Simulation summary

Task: estimate the r²SCAN result for Li4Al2Ti5Nb4O25 (space group P1, #1).
Answer: electronic dielectric constant 4.71, min. optical phonon freq. 58 cm^-1, highest zone-centre phonon wavenumber with the longitudinal-optical (LO) correction 1019 cm^-1, greatest of the three principal refractive indices 2.22 and largest principal value of Z*(Nb) 10.04 e

Q: What does r²SCAN, with HSE06's ε∞ give for Gd8W7Mo5O48 (space group P1, #1)?
A: The highest zone-centre phonon wavenumber with the longitudinal-optical (LO) correction is 1005 cm^-1 and the negative-permittivity bandwidth in the 770–1250 cm⁻¹ range is 124 cm^-1.

Task: estimate the HSE result for KAgTa2Si4O14 (space group P21, #4).
Answer: calculated energy band gap 5.47 eV

Task: estimate the r²SCAN result for the (0001) facet of KNi2In9 (space group P6/mmm, #191) (no spin).
Answer: surface energy per unit area 0.54 J m-2

Q: What does r²SCAN give for the (111) facet of Y2Zr3Rh2 (space group C2/c, #15)?
A: The surface energy per unit area is 1.40 J m-2.

Task: estimate the Boltzmann equation in the hybrid HSE06 result for Mg3CdSe4 (space group P-43m) (temperature: 300).
Answer: direction-averaged lattice thermal conductivity κ_lat at 300 K from the HSE06 phonon BTE 9.60 W/(m K), lowest directional lattice thermal conductivity at 300 K from the Boltzmann transport equation with HSE06 9.60 W/(m K), HSE06 Boltzmann-transport lattice thermal conductivity anisotropy (highest/lowest direction) at 300 K 1.00 and HSE06 mean relative line width of the phonon modes at 300 K from the Peierls-Boltzmann equation 0.82 %

Task: estimate the r²SCAN, from the optical spectrum result for Li2MgGa (space group P4/nmm, #129).
Answer: Drude plasma frequency 6.32 eV

Task: estimate the r²SCAN result for Ni2CrWO8 (space group Pmmn, #59).
Answer: enthalpy of formation -1.79 eV per atom

Task: estimate the r²SCAN result for BaSrHgGe (space group F-43m, #216).
Answer: enthalpy of formation -0.64 eV per atom

Task: estimate the linear response in r²SCAN result for Sc3Zr5N8 (space group R-3m, #166).
Answer: λep 0.65

Q: What does HSE06 with spin-orbit coupling where it matters give for Zn4In2As3I5 (space group Cmm2, #35)?
A: The conduction-band effective mass is 0.19 m_e.

Q: What does G0W0 with spin-orbit coupling give for foordite SnNb2O6?
A: The calculated energy band gap is 3.04 eV.
In experiments on it, the band gap is 2.4 eV.